Calculated properties

V<sub>3</sub>Ba<sub>2</sub>O<sub>9</sub> [P2<sub>1</sub>, no. 4], biaxially strained by +1% in the (001) plane by SevenNet-0 (machine-learned potential) → volume per atom 16.2 Å^3/atom [measured: unstrained V3Ba2O9 (P21): volume = 14.70 Å³/atom (diffraction)]
WHfC [P31m, no. 157] by HSE06 → volume per atom 13.9 Å^3/atom
Ag<sub>8</sub>Pd [I4/mmm, no. 139] by HSE06 → volume per atom 17.4 Å^3/atom
Ga<sub>2</sub>AuLa [R-3m, no. 166], biaxially strained by -3% in the (0001) plane by MS-PBEl → volume per atom 21.3 Å^3/atom
Fe2Ta2TeSe5 [Pm] by rVV10 (remark: not the ground state) → volume per atom 22.4 Å^3/atom
CaO2 [Cmcm], +3% biaxial strain in the (001) plane by AM05 → volume per atom 14.8 Å^3/atom
GaCa<sub>2</sub>SbO<sub>6</sub> [C2/m, no. 12] by PBEsol → volume per atom 11.5 Å^3/atom
SnZnCu<sub>2</sub>S<sub>4</sub> [I-4, no. 82], biaxially strained by +2.4% in the (001) plane by PBEsol+D3(BJ) → volume per atom 19.3 Å^3/atom [measured: unstrained SnZnCu2S4 (I-4): volume = 20.02 Å³/atom (293 K, diffraction)]
PtSe<sub>2</sub> [R-3m, no. 166] by optB88-vdW → volume per atom 23.5 Å^3/atom [measured: PtSe2 (P-3m1): volume = 20.18 Å³/atom (diffraction)]
Ru<sub>3</sub>AlTa [Cmcm, no. 63] by OFR2 → volume per atom 14.3 Å^3/atom
ordered In<sub>0.25</sub>Al<sub>0.25</sub>Ga<sub>0.5</sub>P<sub>0.25</sub>Sb<sub>0.75</sub> [Cm, no. 8] by LDA → volume per atom 27.0 Å^3/atom
ZrSrP<sub>2</sub>O<sub>8</sub> [C2/m, no. 12] by rMS-RPBEl → volume per atom 14.8 Å^3/atom
zincite (ZnO), -1% strain applied along the [11-20] axis by HSE06 → volume per atom 11.9 Å^3/atom [measured: unstrained ZnO (P63mc): volume = 11.80 Å³/atom (diffraction)]
GaAl2PAs2 [P3m1], +1.2% biaxial strain in the (0001) plane by GFN1-xTB (tight binding) → volume per atom 22.5 Å^3/atom
GaInZnTe<sub>4</sub> [I-4, no. 82] by BEEF-vdW → volume per atom 34.0 Å^3/atom
RbCeS2 [R-3m], +1.2% uniaxial strain along [1-100] by r²SCAN → volume per atom 30.3 Å^3/atom [measured: unstrained RbCeS2 (R-3m): volume = 29.77 Å³/atom (293 K, diffraction)]
GaZn<sub>2</sub>Ru<sub>4</sub>Ge [P4/mmm, no. 123] by optB88-vdW → volume per atom 13.8 Å^3/atom
BiSrRaAsO<sub>6</sub> [R3, no. 146] by HSE06 → volume per atom 14.3 Å^3/atom
RuScP [P-62m, no. 189] by r²SCAN → volume per atom 14.9 Å^3/atom
Li<sub>7</sub>Ni [Fm-3m, no. 225] by SevenNet-l3i5 (machine-learned potential) → volume per atom 16.3 Å^3/atom
Sn<sub>2</sub>TeSe<sub>4</sub>S<sub>2</sub> [C2, no. 5] by LDA → volume per atom 24.4 Å^3/atom
ordered Mg<sub>0.5</sub>Zn<sub>0.5</sub>S [I-42d, no. 122] by HISS → volume per atom 21.0 Å^3/atom
chalcopyrite MgGeAs<sub>2</sub> by HSE06 → volume per atom 24.7 Å^3/atom
CoIrV [P6<sub>3</sub>/mmc, no. 194], biaxially strained by -0.75% in the (0001) plane by PBEsol → volume per atom 12.0 Å^3/atom